Crystal & Space group & System & Theory & Remark & Result & measured \\
\hline
Sb2STe2 & Cm & at 1.5 GPa & HSE06@PBE & - & theoretical smallest direct gap 0.375 eV & - \\
CdPbSeTe & R3m, rhombohedral & - & PBEsol & - & incompressibility 56 GPa & - \\
tetragonal BaPbO3 & I4/mcm & - & PBEsol & - & volume 15.6 Å³/atom & BaPbO3 (C2/m): volume = 15.47 Å³/atom (diffraction) \\
ordered Ge₀.₃₇₅Sn₀.₃₇₅Si₀.₂₅ & Cm, monoclinic & under 1.5 GPa & vdW-DF2 & - & N(EF) 0.060 states/eV per atom & - \\
intermetallic VMn₅Co₄ & P4/mmm, tetragonal & - & revPBE & doubtful: it includes the strain energy of another functional's geometry & ΔHf -0.04 eV/atom & - \\
Cd₂MgZnSe₄ (cadmium magnesium zinc selenide) & P222₁, orthorhombic & - & PBE+D3(BJ) & - & theoretical Eg 1.21 eV & - \\
α-Zr & P63/mmc & +1% uniaxial strain along [0001], other dimensions held & revPBE & - & average DOS within approximately ±0.2 eV of the Fermi level 1.037 states/eV per atom; avg. Fermi velocity vF 2.859 10⁵ m/s & - \\
As₂Cl₂TaW & P6̄m2, hexagonal & - & optB88-vdW & doubtful: it includes the strain energy of another functional's geometry & ΔHf -0.11 eV/atom & - \\
Ag & Fm-3m & - & PBEsol & - & incompressibility 119 GPa & bulk modulus = 105 GPa (adiabatic) \\
In2ScAlN4 & Cm & +2% uniaxial strain along [100] & r2SCAN+rVV10 & - & hole eff. mass (directional harmonic avg.) 1.659 m_0; E_strain 2.828 meV/atom; uniaxial stress σ (positive in tension) 3.464 GPa & - \\
AlInPSb & Pmm2, orthorhombic & - & r²SCAN & - & theoretical Eg 0.62 eV & - \\
rhombohedral Bi & R-3m & - & LDA & doubtful: it includes the strain energy of another functional's geometry & structural energy difference relative to the Pm3̄m form -31.72 meV/atom & - \\